Calculated properties

| Compound | Symmetry | System | Functional | Remark | Result | measured |
|---|---|---|---|---|---|---|
| Mo₂Co | I4/mcm | - | DFT-PBEsol | - | frequency of the lowest Γ-point optical mode (negative values denote imaginary frequencies) 109.4 cm-1 | - |
| Ni₇GaAs₂ | I4/mmm | -1% biaxial strain in the (001) plane | DFT-r2SCAN | - | calculated bandgap 0.0 eV | - |
| tetragonal diplatinum silicide | - | - | PET-OMat-S (machine-learned potential) | - | V/N 16 Å³ per atom | volume 15.49 Å³/atom (diffraction) |
| MgCd₄S₄Te | R3m | +1.2% uniaxial strain along [0001] | DFT-HSE06 | - | calculated direct band gap 0.758 eV; energy relative to the unstrained structure 0.811 meV/atom; uniaxial stress σ (positive in tension) 0.816 GPa | - |
| rock-salt calcium oxide | - | +2.4% uniaxial strain along [110] | WC | - | calculated direct band gap 3.874 eV | unstrained CaO (NaCl structure, Fm-3m): smallest direct gap 6.88 eV (2 K, at X) |
| hcp nickel | P6₃/mmc | - | r2SCAN+rVV10 | - | calculated bandgap 0.0 eV | Ni (phase not stated): band gap 0 eV (a metal, no gap) |
| HgCdSeTe | P3m1 | - | Stillinger-Weber (force field) | - | V/N 31 Å³ per atom | - |
| La2PdAs2 | P63/mmc | at 1 GPa | WC | - | V/N 24 Å³ per atom | - |
| Y₄AsSb₂Se | P2/m | - | HISS | - | calculated bandgap 0.0 eV | - |
| Hf₂Sn₃S₄Se₆ | P3m1 | -0.75% biaxial strain in the (0001) plane | TASK | - | directionally averaged hole effective mass (harmonic mean) 0.331 m_e | - |
| neptunium (Np) | P4/nmm | +1% biaxial strain in the (001) plane | DFT-r2SCAN | - | V/N 18 Å³ per atom | unstrained Np (Pnma): volume 19.22 Å³/atom (diffraction) |
| Co5Si | Cmmm | spins alternating (100) planes | DFT-PBEsol | - | net magnetization 0.0 μ_B/atom | - |
| Mo₂S₂SeTe | P3m1 | - | DFT (LDA) | - | directionally averaged hole effective mass (harmonic mean) 1.057 m_e | - |
| MgPdAu₆ | I4/mmm | -2.4% biaxial strain in the (001) plane, other dimensions held | DFT-r2SCAN | - | ⟨dNN⟩ 2.791 angstrom; shortest Pd nearest-neighbour distance 2.790 angstrom; maximum distance from Pd to its first-shell neighbors 2.809 angstrom | - |
| Ba₂LaTaO₆ | C2/m | -1% uniaxial strain along [100] | DFT-PBEsol | doubtful | directionally averaged hole effective mass (harmonic mean) 1.366 m_e | - |
| Ca₃Ag₂Zn₂P₄ | P3̄m1 | - | PET-OMat-S (machine-learned potential) | - | compression modulus 64 GPa | - |
| NbV₃CN₃ | P3m1 | - | PET-OMat-S (machine-learned potential) | - | compression modulus 309 GPa | - |
| Mo₂O₂ICl₇ | P1 | -1.5% biaxial strain in the (100) plane | DFT-HSE06 | - | calculated direct band gap 1.220 eV | - |
| cubic SrHfO3 | Pm-3m | started as Pmmm | SevenNet-0 (machine-learned potential) | - | V/N 14 Å³ per atom | - |
| CaHfPb₂O₆ | F4̄3m | - | DFT-HSE06 | - | V/N 14 Å³ per atom | - |
| zirconium trisulfide (ZrS₃) | Cmcm | - | DFT (LDA) | - | directionally averaged hole effective mass (harmonic mean) 1.053 m_e | ZrS3 (P21/m): hole mass 0.49 m_e (along a, nano-ARPES) |
| K₃SbO₄ | P4̄3n | - | DFT-PBEsol | - | V/N 20 Å³ per atom | - |
| FeSn₅ | I4/mcm | - | PET-OMat-S (machine-learned potential) | - | GH 15.48 GPa; aggregate Young's modulus Y (VRH) 42.21 GPa; second-order elastic constant C11 80.94 GPa; second-order elastic constant C12 25.54 GPa; second-order elastic constant C13 41.82 GPa; second-order elastic constant C33 86.98 GPa | - |
| In₆S₂OSe₆ | Imm2 | - | DFT-PBEsol | - | electron effective mass m* 0.13 m_e | - |
| YCo₂Sb₂ | I4/mmm | - | r2SCAN-L | - | DOS within ~0.2 eV of EF 0.400 states/eV per atom; spin polarisation near the Fermi level 0.61 %; maximum site-projected spin moment 0.807 μ_B | - |
| Nb₂Co₃NiSi₄ | P4̄m2 | - | DFT-PBEsol | - | net magnetization 0.1 μ_B/atom | - |
| Si₂HCl₅ | P2₁/c | at 0.5 GPa | HSEsol | - | calculated bandgap 5.9 eV | - |
| CdAl₄P₄S | R3m | - | DFT-r2SCAN | - | V/N 21 Å³ per atom | - |
| Zn₂Sb₂O₇ | C2/m | - | DFT-r2SCAN | - | density ρ 5.150 g/cm3; ⟨dNN⟩ 1.926 angstrom; a 6.249 angstrom; b 9.521 angstrom; unit-cell parameter c 5.283 angstrom; β (conventional cell) 93.83 deg | - |
| C₆F₈O₄ | P1̄ | - | rVV10 | doubtful | electron effective mass m* 5.26 m_e | - |
| In4Ga2Se5S | P3m1 | at 6 GPa | DFT (LDA) | - | electron effective mass m* 0.08 m_e | - |
| Cs₂PdO₂ | Immm | on the lattice of Rb2PdO2 | DFT-PBEsol | - | electron effective mass m* 0.95 m_e | - |